Simulation summary

With HSE06 + SOC, we obtain for γ-In2Se3 an undoped thermopower at 900 K with ∇T along a of -940 μV/K and an intrinsic c-axis thermopower at 900 K of -965 μV/K.
Calculations on the 197Au Mössbauer effect in monoclinic KAuZrSe3 (#11) with r²SCAN+rVV10 yield a ΔEQ(Au) of -0.76 mm/s, a zz component of the Au electric-field-gradient tensor in its principal axis system of -6.98 ×10²¹ V/m² and an Au quadrupolar asymmetry parameter ηQ of 0.45.
Calculations on tetragonal Zr2Pt2AlBi (#122) with DFT-r2SCAN yield a m_pol (holes) of 2.0 m_0.
Calculations on tetragonal ScFe4Ge2 (#136) with r²SCAN + SOC yield a magnetic anisotropy energy density of -0.13 MJ/m³ and a magnetocrystalline anisotropy energy of -0.021 meV per magnetic atom.
Calculations on monoclinic CaCuCrTe3 (#11) with r²SCAN+rVV10 yield an AFM–PM transition temperature TN of 83 K.
With r²SCAN with HSE06 band edges, we obtain for W at the Nb position (W_{Nb}) in scheelite-type DyNbO4 a zero-phonon energy for hole capture at a centre of charge 0 of 4.18 eV.
Calculations on Cmcm ZrSi2(010) on R-3c NaNO3(10-14) with r²SCAN+rVV10 yield an interface dipole potential step ΔV of 0.97 eV.
With DFT-r2SCAN, we obtain for the 193Ir Mössbauer effect in orthorhombic Fe5Ir (#65) a ΔEQ(Ir) of 0.54 mm/s, a zz component of the Ir electric-field-gradient tensor in its principal axis system of 3.47 ×10²¹ V/m² and an Ir quadrupolar asymmetry parameter ηQ of 0.30.
With r²SCAN+rVV10 shifted to the HSE06 gap, we obtain for triclinic C13H8BrClFNO (#2) an Abbe no. of 6.5.
With r²SCAN+rVV10 with dielectric-dependent hybrid r²SCAN band edges, we obtain for tetragonal CuAlS2 (101) grown on tetragonal ZnGeP2 (101), lattice match 2 (remark: this method missed its lab check) a conduction-band offset (film minus the substrate) of 0.66 eV.
With DFT-r2SCAN, we obtain for Ti5IrZn2 (I4/mmm) a zz component of the Ir electric-field-gradient tensor in its principal axis system of 16.3 ×10²¹ V/m², an Ir quadrupolar asymmetry parameter ηQ of 0.01, a magnitude of e²qQ/h at the Ir site of 322 MHz and a maximum iridium nuclear quadrupole resonance (NQR) frequency of 161 MHz.
With AM05, we obtain for cubic K (#229) a bulk modulus B of 3 GPa. Experiment gives K (Im-3m) a bulk modulus of 3.18 GPa (bcc).
Calculations on a film of Cd (0001) on Nb-ended NbB2 (0001) (aluminium diboride type) with r²SCAN+rVV10 yield an interfacial work of adhesion (bounded above by 2γ of the metal) of 1.04 J/m2.
With r²SCAN + SOC, we obtain for AgMnTe3 (R-3) a magnetic anisotropy energy density of -0.13 MJ/m³ and a magnetocrystalline anisotropy energy of -0.11 meV per magnetic atom.
With r²SCAN+rVV10, we obtain for tetragonal YMgSb2 (#129) a nearest-neighbour bond length d(Mg–Sb) of 2.92 Å, a shortest Sb–Sb bond length of 3.07 Å and a nearest-neighbour bond length d(Y–Sb) of 3.19 Å.
Calculations on La at the Ba position (La_{Ba}) in orthorhombic BaTiO3 (#38) (in the growth that favours it most) with r²SCAN with HSE06 band edges (remark: further charges may be stable; By its imaginary polar vibration the perfect crystal would distort at 0 K, and these numbers are for the undistorted form) yield an E_f(q = +1, EF = E_VBM) of -3.29 eV.
Calculations on alpha-GeTe (R3m) with OFR2 yield a G (polycrystalline average) of 30.1 GPa, an orientation-averaged Young's modulus of 72.0 GPa, a ν (polycrystalline) of 0.194, a C11 of 104 GPa, a C12 of 19.9 GPa and a C13 of 22.1 GPa. Measurements on it find a shear modulus of 23.4 GPa (ultrasonic pulse-echo time of flight), a Young's modulus of 58.5 GPa (rhombohedral, ceramic, 300 K, derived from ultrasonic sound velocities) and a Poisson's ratio of 0.27 (resonant ultrasound spectroscopy at room temperature).
Calculations on an Yb3Ge5/c-BN (110) stack with DFT-r2SCAN yield an interfacial energy γ of 3.13 J/m2.
Calculations on tetragonal Sc4ZrCo (#123) with r²SCAN + SOC yield a magnetic anisotropy energy density of -0.017 MJ/m³ and a magnetocrystalline anisotropy energy of -0.014 meV per magnetic atom.
With r²SCAN+rVV10 with HSE06 band edges, we obtain for hexagonal CaP (10-10) grown on rhombohedral GeSb2Te4 (0001) (remark: this method missed its lab check) a valence-band offset (film minus the substrate) of 0.19 eV and a conduction-band offset (film minus the substrate) of 1.09 eV.
With r²SCAN+rVV10 shifted to the HSE06 gap, we obtain for orthorhombic Rb2RhSe2 (#71) an index of refraction n for 589 nm light of 1.60.
With r²SCAN+rVV10 with HSE06 band edges, we obtain for tetragonal NbP (001) deposited on tetragonal BPO4 (100) (remark: this method failed a lab check: a barrier's change between two metals on one substrate) a Schottky barrier to the conduction band of 2.50 eV and a Schottky barrier to the valence band of 7.14 eV.
Calculations on hexagonal Hf3AuC2 (#194) with DFT-r2SCAN yield a zz component of the Au electric-field-gradient tensor in its principal axis system of -44.6 ×10²¹ V/m², an Au quadrupolar asymmetry parameter ηQ of 0.00, a magnitude of e²qQ/h at the Au site of 590 MHz and a maximum gold nuclear quadrupole resonance (NQR) frequency of 295 MHz.
Calculations on the N-Sr pair (N_{O}–Sr_{La}) in rhombohedral perovskite LaAlO3 with DFT-HSE06 (remark: shallow levels aren't counted) yield a lowest stable charge state of -2 e.
Calculations on orthorhombic Ti4V3Fe5 (#38) with r²SCAN + SOC yield a magnetic anisotropy energy density of 0.25 MJ/m³, a magnetocrystalline anisotropy energy of 0.031 meV per magnetic atom, an anisotropy field Ba of 1.9 T, a dimensionless magnetic hardness (κ) of 1.70 and a theoretical maximum energy product of 21 kJ/m³.
Calculations on MnNi2InN (P4/mmm) with r²SCAN + SOC yield a Mn orbital moment for magnetization along the c axis of 0.018 μB and a Mn orbital moment for magnetization along the a axis of -0.008 μB.
With DFT-r2SCAN, we obtain for orthorhombic SrAu2Si (#63) a magnitude of e²qQ/h at the Au site of 291 MHz and a maximum gold nuclear quadrupole resonance (NQR) frequency of 152 MHz.
With r²SCAN with HSE06 band edges, we obtain for vanadium at the La position in rhombohedral LaOF (in the growth that favours it most) an E_f(q = -4, EF = E_VBM) of 22.60 eV.
Calculations on orthorhombic MgIrSb (#62) with DFT-r2SCAN yield a magnitude of e²qQ/h at the Ir site of 349 MHz and a maximum iridium nuclear quadrupole resonance (NQR) frequency of 181 MHz.
With DFT-r2SCAN, we obtain for hexagonal NdAuGe (#186) a zz component of the Au electric-field-gradient tensor in its principal axis system of 36.8 ×10²¹ V/m², an Au quadrupolar asymmetry parameter ηQ of 0.00, a magnitude of e²qQ/h at the Au site of 487 MHz and a maximum gold nuclear quadrupole resonance (NQR) frequency of 243 MHz.
Calculations on orthorhombic GeIrO4 (#65) with DFT-r2SCAN yield a magnitude of e²qQ/h at the Ir site of 394 MHz and a maximum iridium nuclear quadrupole resonance (NQR) frequency of 200 MHz.
Calculations on monoclinic Sr6PdN (#12) with r²SCAN+rVV10 yield a density of electronic states at εF of 0.57 per eV per atom.